DFT results

When tetragonal Hf<sub>2</sub>Sn (I4/mmm, #139) (+1.5% biaxial strain in the (001) plane) is calculated with r²SCAN, the atomic volume is 22.1 A^3/atom. When tetragonal Cu<sub>2</sub>S<sub>5</sub>Y<sub>2</sub> (P4<sub>2</sub>/m, #84) is calculated with PBEsol, the atomic volume is 19.4 A^3/atom. When cubic Rb<sub>3</sub>TaTe<sub>4</sub> (I-43m, #217) (+2.4% biaxial strain in the (001) plane) is calculated with r²SCAN, the m<sub>e</sub>* is 0.85 mₑ. When rhombohedral Ge<sub>4</sub>S<sub>3</sub>SnTe<sub>2</sub> (R3m, #160) (+0.8% biaxial strain in the (0001) plane) is calculated with TPSS, the hole effective mass m<sub>h</sub>* harmonically averaged over directions is 0.388 mₑ. We ran r²SCAN on monoclinic O<sub>6</sub>RuSr<sub>3</sub> (C2/m, #12) and found that its lattice constant a is 10.01 Å, its lattice parameter b is 5.875 Å, its unit-cell edge length c is 5.998 Å, its D<sub>calc</sub> is 5.193 g/cm³, its avg. NN distance r<sub>NN</sub> is 2.090 Å and its β angle of the conventional unit cell is 123.5 degrees. We ran rev-vdW-DF2+SOC on hexagonal Mo<sub>3</sub>S<sub>8</sub>V (P-6m2, #187) (at 1.5 GPa) and found that its net magnetic moment μ is 0.05 μB/atom. We ran HSE06 on monoclinic AlInO<sub>8</sub>Ta<sub>2</sub> (Cm, #8) and found that its theoretical energy gap is 5.51 eV. When infinite-layer LaNiO<sub>2</sub> is calculated with r²SCAN, the lattice constant a is 3.947 Å, the unit-cell edge length c is 3.375 Å, the D<sub>calc</sub> is 7.253 g/cm³, the avg. NN distance r<sub>NN</sub> is 2.129 Å, the shortest La–X distance (X in the first shell) is 2.596 Å and the maximum first-shell La–neighbour separation r<sub>max</sub> is 2.596 Å. When it is measured, a = 3.958, c = 3.363 Å (infinite-layer tetragonal, 300 K, powder XRD). We ran HISS on rhombohedral BaO<sub>6</sub>SrTi<sub>2</sub> (R3m, #160) and found that its theoretical lowest direct bandgap is 4.340 eV. Experiment gives BaO6SrTi2 (alloy, Pm-3m) a smallest direct gap of 3.96 eV (film, optical transmittance). We ran PBEsol on monoclinic Li<sub>2</sub>S<sub>4</sub>ScY (P2/m, #10) (on the lattice of Li2YScSe4) and found that its theoretical lowest direct bandgap is 1.903 eV. When CrFeIr2 (Pmmm) (+3% biaxial strain in the (001) plane) is calculated with LDA, the orbital magnetic moment μ<sub>L</sub> of the most magnetic species is 0.086 Bohr magnetons, the E(ε) − E(0) is 46.29 meV/atom and the avg. in-plane stress (+ = tension) is 18.92 GPa. We ran PBEsol on orthorhombic N<sub>8</sub>Ta<sub>5</sub>V<sub>3</sub> (Amm2, #38) and found that its formation energy per atom is -1.25 eV per atom.